Simulation summary

Tl₄O₃, isolated sheet, -2% biaxial strain in its plane / vdW-DF-cx / theoretical E_gap: 0.94 eV
Ge₄Se₃Te (No. 6), -1% biaxial strain in the (001) plane / rev-vdW-DF2 / theoretical E_gap: 0.25 eV
rock-salt AlAs (Fm-3m) / PBE+D3(BJ) / theoretical E_gap: 0.00 eV; vs measured: AlAs (F-43m): band gap 2.16 eV
HgZn₃O₄ (No. 156) / AM05 / theoretical E_gap: 0.00 eV
ZnBi₂GeO₆ (No. 146), on the lattice of ZnBi2SnO6 / r2SCAN / theoretical E_gap: 3.27 eV
Mo3WSe8, sheet / revPBE (remark: doubtful: the gap is so narrow that the bands may be crossed or inverted) / theoretical E_gap: 0.02 eV
CoNi₂GeAl₂ (No. 99) / WC / theoretical E_gap: 0.00 eV
Ga2Al2PN3 (Pmm2) / PBE / theoretical E_gap: 0.00 eV